BaB₂S₄ (space group Cc) was studied in PBEsol, where its calculated width of the largest electronic gap close to EF equals 2.539 eV and its calculated energy gap between occupied and unoccupied states equals 2.539 eV.
The (10-10) surface of wurtzite ZnS (space group P63mc) (13.1 Å film) was studied in Stillinger-Weber (force field), where its surface energy equals 1.03 J/m².
Within SevenNet-l3i5 (machine-learned potential), WMoN₂ (112̄0) (space group P3m1) (film thickness 7.0 Å) is found to have a surface energy of 2.07 J/m².
Within PET-OMAD-S (machine-learned potential), Ti₂Sn₂S₇Se (space group Cm) (remark: doubtful: it includes the strain energy of another functional's geometry) is found to have an E_f of -0.81 eV per atom.
D1a WNi₄ (110) (film thickness 8.0 Å) was studied in PET-OMat-S (machine-learned potential), where its surface energy equals 2.58 J/m².
The (101̄0) surface plane of cadmoselite (CdSe) (film thickness 11.1 Å) was studied in LDA, where its conduction band minimum below the vacuum level equals 4.75 eV. In the lab, CdSe (P63mc) shows an electron affinity of 4.95 eV (approximate value).
Within HSE06@PBE, Si₂N₂O (010) (space group Cmc2₁) (film thickness 11.1 Å) is found to have a calculated direct band gap of 4.661 eV.
Within r²SCAN, PdSn (space group Pnma) is found to have an atomic volume of 19.5 Å³/atom. Experimentally, PdSn (Pnma) has a volume of 18.74 Å³/atom (diffraction).
A P-for-Se substitution (next to 2 Mo and 1 W) in a sheet of W₂MoS₄Se₂ (substitution level 1/6) was studied in PBE (remark: doubtful: the moment doesn't fit the electron count, so bands are partly filled on this k-mesh), where its calculated width of the largest electronic gap close to EF equals 1.670 eV and its calculated energy gap between occupied and unoccupied states equals 0.000 eV.
A slab model of the (101̄0) surface of AuCuSn₂ (t ≈ 7 Å, outermost Sn atoms replaced with Sb) was studied in PBEsol, where its E_vac − EF equals 4.94 eV.
An As-for-Si substitution (5-fold site) in CaIn₂Si₂ (space group P2) (substitution level 1/12) was studied in PBE, where its density of states within about 0.4 eV of the Fermi energy equals 0.196 states/eV per atom.
A F-for-Cl substitution (site 1 of 2) in Rb₄HCl₃ (space group P4/mmm) (substitution level 1/12) was studied in PBEsol, where its unit-cell edge length a equals 4.534 Å, its unit cell dimension c equals 12.70 Å, its mean dopant-site bond length (CN = 6) equals 3.007 Å and its ΔV_atom/V_atom equals -2.792 %.
Within LDA, a Se-for-As substitution (site 2 of 7) in In₆Ga₂PAs₇ (space group Pm) (substitution level 1/14) is found to have a calculated energy gap between occupied and unoccupied states of 0.000 eV.
Within r²SCAN, WCrSe4 (space group P-6m2) is found to have a calculated width of the largest electronic gap close to EF of 0.370 eV and a calculated energy gap between occupied and unoccupied states of 0.370 eV.
Within r2SCAN+SOC, NbWCN (space group Cm) is found to have a calculated band gap of 0.00 eV.
In₃Se₂S (space group Cm) was studied in PET-OMat-S+D3(BJ) (machine-learned potential), where its Hill-averaged shear modulus GH equals 15.96 GPa, its E_VRH equals 40.24 GPa and its Poisson's ratio νH in the Hill approximation equals 0.260.
GeSi₂N₄ (space group Pm) was studied in optB86b-vdW (remark: doubtful: it includes the strain energy of another functional's geometry), where its E_f equals -0.84 eV per atom.
Fe3PdN (space group Pm-3m) was studied in PBEsol, where its unit-cell edge length a equals 3.799 Å. Experiment gives it a = 3.866 Å (perovskite-like, M on 1a corner site).
Within rev-vdW-DF2, a Hf-for-Zr substitution in ZrTa₄C₅ (space group R3̄m) (substitution level 1/4) (remark: doubtful) is found to have a density of states within about 0.4 eV of the Fermi energy of 0.272 states/eV per atom.
CaSc₂CO₂ (100) (space group I4/mmm) (film thickness 3.9 Å) was studied in SevenNet-0 (machine-learned potential), where its surface energy equals 0.72 J/m².
Within PBE, an As-for-C substitution (site 4 of 6) in WSi₂C₃ (space group P3m1) (substitution level 1/24) is found to have a unit-cell edge length a of 3.134 Å, a unit cell dimension c of 16.47 Å, a mean dopant-site bond length (CN = 4) of 2.215 Å and a ΔV_atom/V_atom of 2.775 %.
Within LDA, the (100) surface of alpha-MoSi2 (space group I4/mmm) (6.4 Å film) is found to have an E_vac − EF of 5.02 eV. When MoSi2 (I4/mmm) is measured, the work function is 4.5 eV.
ScNbSi₂ (110) (space group Pmn2₁) (film thickness 9.8 Å) was studied in AM05 (remark: doubtful: it includes the strain energy of another functional's geometry), where its surface energy equals 1.94 J/m².
Within rSCAN, an atomically thin sheet of Zn₃Pb₂SiCl₁₈ (remark: doubtful: it includes the strain energy of another functional's geometry) is found to have an enthalpy of mixing from the two-dimensional end members ZnPbCl₆ and ZnSiCl₆ of the same structure type of 0.445 meV per atom.
Within MEAM (force field), wurtzite AlN (101̄0) (film thickness 13.6 Å) is found to have a surface energy of 1.61 J/m².
Ti₂CN (space group Pmmn) was studied in PBEsol, where its unit-cell edge length a equals 3.002 Å, its lattice constant b equals 4.243 Å, its unit cell dimension c equals 6.019 Å, its density ρ equals 5.274 g/cm³, its average nearest-neighbor distance equals 2.112 Å and its shortest nearest-neighbor distance equals 2.103 Å.
Within HSE06@PBE, a sheet of α-GeSe (space group Pnma) (2 layers) is found to have a VBM depth below vacuum of 4.80 eV. Experimentally, GeSe (orthorhombic (GeS-type, Pnma)) has an ionisation energy of 5.47 eV (photoemission).
Within PBE, FePd (112̄0) (space group R3̄m) (film thickness 5.4 Å) is found to have an average nearest-neighbor distance of 2.515 Å, a slab thickness d between the centres of the outermost atoms of 4.113 Å and a shortest nearest-neighbor distance of 2.428 Å.
Within PBEsol, a neutral S-on-N antisite defect in In₂NS (space group R3̄m) (28-atom host supercell) is found to have a density of states within about 0.4 eV of the Fermi energy of 0.257 states/eV per atom.
Within r²SCAN, a neutral Ba vacancy in C15 Laves phase BaPd2 (space group Fd-3m) (24-atom cell) is found to have a mean outward relaxation of the nearest neighbours around the defect of -0.072 Å and a maximum change in position of a host atom of 0.468 Å.
Within PBEsol, SrCu₂Ge₂ (space group I4/mmm) is found to have an E_f of -0.41 eV per atom.
A neutral C vacancy (site 3 of 6) in SnSi5C6 (space group P3m1) (48-atom cell) was studied in r2SCAN+rVV10, where its calculated energy gap between occupied and unoccupied states equals 0.000 eV.